Calculated properties

We ran HSE06 on Ba7SrGe8O24 in P1 and found that its volume per atom is 17.0 A^3/atom. We ran r2SCAN on orthorhombic BaTm<sub>2</sub>Te<sub>4</sub> in Pnma, no. 62 and found that its volume per atom is 34.9 A^3/atom. In experiments on BaTm2Te4 (Pnma), the volume is 34.16 Å³/atom (diffraction). When hexagonal CsMo<sub>3</sub>S<sub>3</sub> in P6<sub>3</sub>/m, no. 176 is calculated with r2SCAN, the volume per atom is 24.3 A^3/atom. We ran r2SCAN on triclinic CrSi<sub>15</sub>(CN<sub>2</sub>)<sub>8</sub>N<sub>16</sub> in P1, no. 1 and found that its volume per atom is 13.1 A^3/atom.